First-principles data

| Formula | Symmetry | System | Method | Remark | Result | measured |
|---|---|---|---|---|---|---|
| magnesium orthovanadate | #64 | Ge_{Mg} center (site 1 of 2), 1 in 6 | GGA-PBEsol | - | unit-cell edge length a 6.120 Å; b-axis length 11.43 Å; length of lattice vector c 8.395 Å; average bond length at the dopant site (6 nearest neighbors) 2.176 Å; volume change per atom 2.466 % | - |
| MgLa₂(100) | #63 | 7.6 Å film | GGA-PBEsol | - | work function Φ 2.90 eV | - |
| Ba₃Cu₂Si₄(110) | #12 | 7.7 Å film | LDA | - | E_surf 1.01 J/m² | - |
| PdPtGe | #186 | Vac_{Pd}[0] center, 36-atom cell, from the pure elements | GGA-PBEsol | - | formation energy 1.07 eV | - |
| MnFe₆PtNi₂ | #99 | - | HSE | - | enthalpy of formation -0.14 eV/atom | - |
| MgPd₂Zn | #71 | - | GGA-PBEsol | - | calculated band-gap energy 0.00 eV | - |
| Ba2Pd4ZnIn3 | C222 | neutral Pd vacancy (site 2 of 3), 30-atom cell | r²SCAN | - | average outward relaxation of the first-neighbor shell around the defect -0.133 Å; maximum host-atom displacement 0.156 Å | - |
| PbCd2HgSe4 | I-42m | - | GGA-PBEsol | - | isotropic aggregate VS 0.946 km/s; Debye temperature (elastic) 102.2 K | - |
| Nb₄WGe₃(100) | #140 | 10.0 Å film | r2SCAN+SOC | - | work function Φ 4.24 eV | - |
| Ti₂Ni₂Al | #127 | - | GGA-PBEsol | without LO-TO splitting | maximum zone-center phonon frequency (no LO-TO splitting) 297 cm⁻¹ | - |
| Ga₈P₃As₅ | #160 | Vac_{As}[0] center (site 1 of 5), 48-atom cell | HSE | - | calculated largest gap near EF 0.340 eV; calculated energy of the lowest unoccupied state relative to the highest occupied state 0.000 eV | - |
| YRh₂Ga₂ | #129 | - | GGA-PBEsol | - | enthalpy of formation -0.80 eV/atom | - |
| zirconium titanate | #113 | - | MACE-MPA-0 (machine-learned potential) | - | enthalpy of formation -3.30 eV/atom | ZrTiO4 (orthorhombic alpha-PbO2 type, disordered, Pbcn): formation enthalpy = -2015 kJ/mol (powder, 298 K, oxide-melt solution calorimetry with tabulated oxide enthalpies) |
| nickel chloride | #186 | two-dimensional (2D) nanosheet, 2 layers | r2SCAN+rVV10 | - | electron affinity 4.98 eV | - |
| GaAl₄P₂Sb₃(010) | #8 | 4.2 Å film | GGA-PBEsol | - | E_surf 0.57 J/m² | - |
| SrZnSn₂ | #11 | - | r²SCAN | - | unit-cell edge length a 4.994 Å; b-axis length 4.509 Å; length of lattice vector c 10.01 Å; calculated density 5.931 g/cm^3; mean nearest-neighbor separation 2.847 Å; β angle of the conventional unit cell 104.1 ° | - |
| Ga₂B₅N₆P | #160 | C_{N} center (site 1 of 6), 16.7% C | r²SCAN | - | unit-cell edge length a 2.828 Å; length of lattice vector c 50.31 Å; average bond length at the dopant site (3 nearest neighbors) 1.683 Å; volume change per atom 0.575 % | - |
| Au₃Al₂(100) | #62 | 6.0 Å film | GGA-PBEsol | - | work function Φ 4.51 eV | - |
| TiSn₃S₄Te₄ | #5 | Bi_{Sn} center (next to 2 S and 4 Te), 1 in 6 | r2SCAN+SOC | - | average DOS within approximately ±0.4 eV of the Fermi level 0.324 states/eV per atom | - |
| Zr₅TaZn₄(110) | #123 | 7.1 Å film | GGA-PBEsol | - | E_surf 1.85 J/m² | - |
| MgNi₂Si₂ | #139 | - | HSEsol | - | average DOS within approximately ±0.4 eV of the Fermi level 0.374 states/eV per atom | - |
| CuAg₂AsS₄ | #5 | - | rMS-RPBEl | doubtful: it includes the strain energy of another functional's geometry | energy of mixing ΔE_mix (reference states: Cu₃AsS₄ and Ag₃AsS₄, both in space group I4̄2m) -0.440 meV/atom | - |
| BaScCuTe₃ | #63 | - | GGA-PBEsol | - | enthalpy of formation -1.17 eV/atom | - |
| MnPd₂Sn(110) | #225 | 4.5 Å film | r2SCAN+rVV10 | - | net spin moment 1.19 μ_B/atom | - |
| Hf₂ZrTiSe₈ | #156 | Vac_{Se}[0] center (site 8 of 8), 36-atom cell | r2SCAN+D3(BJ) | - | average outward relaxation of the first-neighbor shell around the defect 0.288 Å; maximum host-atom displacement 0.314 Å | - |
| Y₅Cu₄Al(110) | #123 | 4.9 Å film | r²SCAN | - | E_surf 1.16 J/m² | - |
| Cr3N | P6322 | (11-20) surface, 9.2 Å film | HSE12s | - | calculated band-gap energy 0.00 eV | - |
| Ba₅Bi₂O₂ | #12 | - | N12 | - | electron effective mass m* 0.14 m_0 | - |
| FeCoSn2 | P4/mmm | - | LDA | - | net spin moment 0.34 μ_B/atom | - |
| Ba₄Bi₂S(001) | #12 | 8.4 Å film | r2SCAN+SOC | - | electron affinity 2.21 eV | - |
| Hf₂CN | #25 | S_{N} center (site 3 of 4), 1 in 8 | GGA-PBEsol | - | ΔE_sub 2.34 eV | - |
| MgCd3Se3Te | P3m1 | Br substituting for Se (site 3 of 3), 1 in 12 | HSE | doubtful: it includes the strain energy of another functional's geometry | ΔE_sub 1.05 eV | - |